Computed values

BaCO3 [P-62m] / r2SCAN / optical dielectric constant calculated with r2SCAN: 2.66
K7P3 [P63/mmc, hexagonal] / r2SCAN / optical dielectric constant calculated with r2SCAN: 6.02
ordered Zr0.5Ti0.5S3 [Pm, monoclinic] / r2SCAN / optical dielectric constant calculated with r2SCAN: 8.23
B14Se5 [Cm, monoclinic] / r2SCAN / optical dielectric constant calculated with r2SCAN: 6.29
high-cristobalite AlO4P / r2SCAN / optical dielectric constant calculated with r2SCAN: 1.95; vs experiment: AlO4P (P3221): electronic permittivity = 2.35 (along c, optical value quoted from Weber's handbook)
LiLuO2 [I41/amd] / r2SCAN / optical dielectric constant calculated with r2SCAN: 3.65
Ba2K2OTe2 [I4/mmm, tetragonal] / r2SCAN / optical dielectric constant calculated with r2SCAN: 4.14
ilmenite-type CaO3Pb / r2SCAN / optical dielectric constant calculated with r2SCAN: 4.44